When orthorhombic NaLiC$_{2}$ in Imm2, orthorhombic is calculated with r2SCAN+D3(BJ), the harmonic mean of the directional hole effective masses is 2.071 m_0.

We ran PBE on orthorhombic BaSnO$_{2}$ in Cmc2$_{1}$, orthorhombic and found that its calculated band gap E$_{g}$ is 1.3 eV.

When trigonal magnesium tin nitride in P3m1, trigonal is calculated with r²SCAN, the shear modulus (VRH average) is 62.86 GPa, the isotropic Young's modulus in the Voigt–Reuss–Hill (VRH) scheme is 161.7 GPa, the single-crystal elastic constant C11 is 228.5 GPa, the single-crystal elastic constant C12 is 94.10 GPa, the single-crystal elastic constant C13 is 71.20 GPa and the single-crystal elastic constant C33 is 207.1 GPa.

We ran PBEsol on rhombohedral Hg$_{5}$Se$_{2}$Te$_{3}$ in R3m, rhombohedral (biaxial ε$_{∥}$ = +1%, (001) plane) and found that its volume is 34 Å^3/atom.

When monoclinic CdZn$_{3}$Se$_{3}$Te in Cm, monoclinic (uniaxial strain ∥ [010]: -3.6%) is calculated with PBE (remark: doubtful: the gap is so narrow that the bands may be crossed or inverted), the calculated band gap E$_{g}$ is 0.0 eV.

We ran SCAN on orthorhombic Mg$_{2}$SnSiN$_{4}$ in Aem2, orthorhombic (remark: doubtful) and found that its harmonic mean of the directional hole effective masses is 0.993 m_0.

We ran PET-OMat-S (machine-learned potential) on tetragonal Mn$_{2}$Ir$_{3}$Cu$_{3}$ in P$\bar{4}$m2, tetragonal (at 15 GPa) and found that its volume is 12 Å^3/atom.

When hexagonal boron phosphide in P$\bar{6}$m2, hexagonal is calculated with r²SCAN, the N(E) within ~0.2 eV of E$_{F}$ is 0.281 states/eV per atom and the average Fermi velocity is 16.16 10⁵ m/s.

When copper (at 5 GPa) is calculated with rSCAN, the N(E) within ~0.2 eV of E$_{F}$ is 0.278 states/eV per atom and the average Fermi velocity is 11.65 10⁵ m/s.

When cubic manganese diselenide in Pa$\bar{3}$, cubic (spin-paired calculation) is calculated with SCAN, the ΔE vs. FM start is 1138 meV per Mn atom.

We ran SevenNet-l3i5 (machine-learned potential) on monoclinic ScAlSi$_{2}$O$_{7}$ in C2, monoclinic and found that its shear modulus (VRH average) is 72.66 GPa, its isotropic Young's modulus in the Voigt–Reuss–Hill (VRH) scheme is 190.3 GPa, its ν$_{VRH}$ is 0.309, its polycrystalline longitudinal sound velocity is 8.828 km/s, its transverse sound velocity v$_{t}$ of the polycrystalline aggregate is 4.637 km/s and its Debye temperature from elastic constants is 700.1 K.

We ran rev-vdW-DF2 on hexagonal MoPtSe$_{4}$ in P$\bar{6}$m2, hexagonal (at 1.5 GPa) and found that its volume is 20 Å^3/atom.

We ran PBE+D3(BJ) on rhombohedral MgZnGe$_{2}$O$_{6}$ in R3, rhombohedral (remark: doubtful: it includes the strain energy of another functional's geometry) and found that its formation energy per atom is -1.8 eV atom⁻¹.

We ran WC on TiTaCo6 in P4/mmm (+1.5% biaxial strain in the (100) plane) and found that its N(E) within ~0.2 eV of E$_{F}$ is 1.159 states/eV per atom, its DOS spin polarization near E$_{F}$ is -58.18 % and its highest spin magnetic moment among all atomic sites is 1.045 μB.

When tetragonal TeMoO$_{6}$ in P4/mbm, tetragonal (at 10 GPa) is calculated with PBEsol (remark: doubtful), the harmonic mean of the directional hole effective masses is 1.737 m_0.

In the lab, CoSi2 (Fm-3m) shows a volume of 12.87 Å³/atom (diffraction). We ran rSCAN on fluorite-type cobalt disilicide and found that its volume is 13 Å^3/atom.

When tetragonal Ti$_{2}$NbRu$_{3}$ in P4/mmm, tetragonal is calculated with r²SCAN, the N(E) within ~0.2 eV of E$_{F}$ is 0.500 states/eV per atom.

When rhombohedral Mn$_{3}$FeSi$_{4}$ in R3, rhombohedral (applied [1$\bar{1}$00]–[0001] shear of +1.5%) is calculated with MACE-MPA-0 (machine-learned potential), the strain energy per atom is 0.999 meV per atom and the shear stress τ is 1.847 GPa.

In experiments on unstrained TiO2 (anatase, I41/amd), the smallest direct gap is 3.98 eV (experiment quoted from earlier work). We ran PBE on alpha-PbO2-type titanium dioxide (biaxial ε$_{∥}$ = -0.75%, (100) plane) and found that its calculated minimum direct band gap is 2.623 eV.

We ran revPBE on rhombohedral SnCSi$_{6}$ in R3m, rhombohedral and found that its calculated band gap E$_{g}$ is 0.0 eV.

We ran PBE on tetragonal Ni$_{3}$BGe in I4/mcm, tetragonal and found that its highest spin magnetic moment among all atomic sites is 0.000 μB.

When rhombohedral AlInPAs in R3m, rhombohedral (biaxial ε$_{∥}$ = +1.6%, (11$\bar{2}$0) plane) is calculated with GFN1-xTB (tight binding), the strain energy per atom is 3.462 meV per atom and the average of the two in-plane principal stresses (tension taken as positive) is 1.560 GPa.

When Hf3NbO8 in Pmm2 is calculated with SevenNet-0 (machine-learned potential), the bulk modulus is 160 GPa.

In the lab, Ta2C (P-3m1) shows a formation enthalpy of -197.5 kJ/mol (298 K). We ran PET-OMat-S (machine-learned potential) on cubic tantalum hemicarbide in Fd$\bar{3}$m, cubic and found that its formation energy per atom is -0.5 eV atom⁻¹.